{"formula": "Y2AgSn", "sg": "Fm-3m, no. 225", "xc": "r2SCAN", "lattice parameter along the a axis [Å]": 7.382, "ρ [g cm⁻³]": 6.678, "⟨dNN⟩ [Å]": 3.196}
{"formula": "Na2GeN2", "sg": "I4/mmm, no. 139", "xc": "HSE06", "lattice parameter along the a axis [Å]": 3.637, "lattice constant c [Å]": 12.49, "ρ [g cm⁻³]": 2.946, "⟨dNN⟩ [Å]": 1.974, "shortest Ge–X distance (X in the first shell) [Å]": 1.683, "longest Ge–X distance (X = first-shell neighbor) [Å]": 1.683}
{"formula": "SnSi5", "sg": "P3m1, no. 156", "xc": "r2SCAN", "lattice parameter along the a axis [Å]": 3.976, "lattice constant c [Å]": 9.780, "ρ [g cm⁻³]": 3.214, "⟨dNN⟩ [Å]": 2.386, "shortest Si–X distance (X in the first shell) [Å]": 2.340, "longest Si–X distance (X = first-shell neighbor) [Å]": 2.596}
{"formula": "BiSbOS2", "sg": "P4/nmm, no. 129", "xc": "r2SCAN+D3(BJ)", "lattice parameter along the a axis [Å]": 3.890, "lattice constant c [Å]": 13.70, "ρ [g cm⁻³]": 6.580, "⟨dNN⟩ [Å]": 2.440, "shortest O–X distance (X in the first shell) [Å]": 2.324, "longest O–X distance (X = first-shell neighbor) [Å]": 2.324}
{"formula": "fluorite-type CoSi2", "sg": "Fm-3m, no. 225", "xc": "r2SCAN", "lattice parameter along the a axis [Å]": 5.313, "ρ [g cm⁻³]": 5.098, "⟨dNN⟩ [Å]": 2.301, "mean Si–neighbor distance (4 nearest neighbors) [Å]": 2.301, "experimental value": "a = 5.363 Å (CaF2 type), density 4.92 g/cm³ (CaF2 type)"}
{"formula": "LaFeGe3", "sg": "I4mm, no. 107", "case": "-2.25% biaxial strain in the (001) plane", "xc": "r2SCAN", "lattice parameter along the a axis [Å]": 4.242, "lattice constant c [Å]": 10.14, "ρ [g cm⁻³]": 7.513, "⟨dNN⟩ [Å]": 2.445, "shortest La–X distance (X in the first shell) [Å]": 3.056, "longest La–X distance (X = first-shell neighbor) [Å]": 3.438, "experimental value": "unstrained LaFeGe3 (I4mm): a = 4.368, c = 9.985 Å (powder X-ray diffraction)"}
{"formula": "LiHgBr3", "sg": "C2/m, no. 12", "case": "-1% biaxial strain in the (001) plane", "xc": "r2SCAN+D3(BJ)", "lattice parameter along the a axis [Å]": 13.27, "b [Å]": 3.926, "lattice constant c [Å]": 10.96, "ρ [g cm⁻³]": 5.205, "⟨dNN⟩ [Å]": 2.597, "shortest Li–X distance (X in the first shell) [Å]": 2.594}
{"formula": "ScSnTe", "sg": "P4/nmm, no. 129", "case": "at 1 GPa", "xc": "r2SCAN", "lattice parameter along the a axis [Å]": 4.073, "lattice constant c [Å]": 9.001, "ρ [g cm⁻³]": 6.479, "⟨dNN⟩ [Å]": 2.968, "shortest Sc–X distance (X in the first shell) [Å]": 3.011, "longest Sc–X distance (X = first-shell neighbor) [Å]": 3.231}